HSE06@PBE run on Sn3S4Se2 in P-3m1, #164 finished: computed band gap = 1.15 eV
r²SCAN+SOC run on BiInS2 in P-6m2, #187, under an applied pressure of 1.5 GPa finished: computed band gap = 0.00 eV
vdW-DF-C09 run on PbCdSSe in R3m, +3% biaxial strain in the (0001) plane finished: computed band gap = 0.89 eV
GW (G0W0@PBE) run on GeSi2O6 in C2, #5 finished: computed band gap = 7.42 eV
PBE0@PBE run on AlGa2P3 in I-4m2, #119, under an applied pressure of 8 GPa finished: computed band gap = 2.77 eV
HSE06@PBE run on AlPO4 in I-4, +2.4% uniaxial strain along [110] finished: computed band gap = 7.48 eV [observed: unstrained AlPO4 (phase not stated): optical gap = 8.1 eV]
vdW-DF2 run on GaAlO3 in Cm finished: computed band gap = 2.47 eV [observed: GaAlO3 (alloy, R-3c): band gap = 6.45 eV (film, XPS energy-loss onset)]
DFT-PBEsol run on bronze-phase titanium dioxide, under an applied pressure of 4 GPa finished: computed band gap = 2.76 eV [observed: TiO2 (TiO2 (B), C2/m): band gap = 3.0 eV (n-type)]
DFT-HSE06 run on sodium ferrite (NaFeO2) in C2/m, #12, (100) plane strained biaxially by +2.4% finished: computed band gap = 2.91 eV
DFT-PBE run on AuCoAs2 in P-3m1 finished: computed band gap = 0.00 eV
DFT-PBE run on ZnCdMg2Se4 in P4/mmm, #123, (110) plane strained biaxially by -1.5% finished: computed band gap = 0.00 eV
rVV10 run on willemite-II silicon nitride in I-43d, #220, under an applied pressure of 15 GPa finished: computed band gap = 4.33 eV [observed: Si3N4 (amorphous) at ambient pressure: band gap = 4.8 eV (photoelectron spectroscopy)]
DFT-PBE run on TaSbO5 in Cmmm, #65, under an applied pressure of 10 GPa finished: computed band gap = 0.87 eV
DFT (LDA) run on Co6WTi in P4/mmm, #123 finished: computed band gap = 0.00 eV
PBE+D3(BJ) run on GePbCSn in P-4m2, #115, (001) plane strained biaxially by -0.8% finished: computed band gap = 0.00 eV
rev-vdW-DF2 run on HfTiN in Cmmm, +2.4% uniaxial strain along [010], other dimensions held finished: computed band gap = 0.00 eV
HSE06@PBE run on orthorhombic ZnGeN2 in Pna21, +4.5% biaxial strain in the (001) plane finished: computed band gap = 2.59 eV [observed: unstrained ZnGeN2 (beta-NaFeO2-type orthorhombic, Pna21): band gap = 3.4 eV (powder, UV-vis diffuse reflectance)]
HSE06@PBE run on HfZrO4 in P-4m2, +1% uniaxial strain along [110] finished: computed band gap = 6.20 eV
DFT-PBE run on Sn3Si5Ge8 in Cm, #8, Cm atomic arrangement with 50% mixed pairs finished: computed band gap = 0.00 eV
DFT (LDA) run on ScBi3Se3Te3, isolated sheet finished: computed band gap = 0.70 eV
DFT-PBEsol run on HgPb3Se4 in Pm, #6 finished: computed band gap = 0.00 eV
GW (G0W0@PBEsol) run on WMoS2Se2 in Cm finished: computed band gap = 1.14 eV [observed: WMoS2Se2 (alloy, P63/mmc): optical gap = 1.74 eV (nanostructure, UV-Vis absorbance)]
DFT-PBE run on tetragonal lead titanate finished: computed band gap = 1.92 eV
SCAN run on RhRu in R-3m, #166 finished: computed band gap = 0.00 eV